DFT results

| Compound | Symmetry | System | Method | Remark | Calculated minimum vertical band gap [eV] | measured |
|---|---|---|---|---|---|---|
| rhombohedral Al5P3As2 | R3m | - | DFT-HSE06 | - | 3.053 | - |
| S | P3221 | - | PBE0 | - | 4.133 | - |
| trigonal Na3LiS4 | P-3m1 | - | HSE06@PBE | - | 2.426 | - |
| Ba2CaWO6 | Fm-3m | - | DFT (LDA) | - | 2.797 | Ba2CaWO6 (I4/m): band gap 3.6 eV (powder, diffuse reflectance) |
| cubic perovskite CsCdF3 | - | - | DFT-PBE | - | 4.543 | - |
| NaLaZr2O6 | Cm | - | PBE0 | - | 6.158 | - |
| Ba2TiPbO6 | P4/mmm | at 4 GPa | DFT-PBEsol | - | 0.620 | - |
| trigonal Ga5AlPAs5 | P3m1 | - | HSE06@PBE | - | 1.210 | - |
| ZnSe | P4/nmm | - | DFT-HSE06 | - | 2.622 | ZnSe (zincblende, F-43m): band gap 2.67 eV |
| Ga5AlN6 | Cm | +4.5% biaxial strain in the (100) plane | HSE06@PBE | - | 2.447 | - |
| orthorhombic CuGaAsBr | I2_12_12_1 | -2.25% uniaxial deformation along [100], cell otherwise fixed | DFT-PBE | doubtful: the gap is so narrow that the bands may be crossed or inverted | 0.194 | - |
| tetragonal Y2SiWO8 | I-4 | +1.5% uniaxial strain parallel to [001] | HSE06@PBE | - | 4.865 | - |
| tetragonal MgZn3O4 | I-42m | (100) plane strained biaxially by +3%, remaining dimensions unchanged | PBEsol+U | - | 1.610 | MgZn3O4 (alloy, P63mc): band gap 3.83 eV (film, optical absorption) |
| cubic Rb2KAsF6 | Fm-3m | shear strain of +0.75% between the [001] and [110] directions | HSE06@PBE | - | 5.976 | - |
| thortveitite-type In2Ge2O7 | C2/m | +1.2% biaxial strain in the (010) plane | HSE06@PBE | - | 3.368 | unstrained In2Ge2O7 (C2/m): band gap 4.43 eV |
| monoclinic HfGe2N4 | Pm | - | HSE06@PBE | - | 2.546 | - |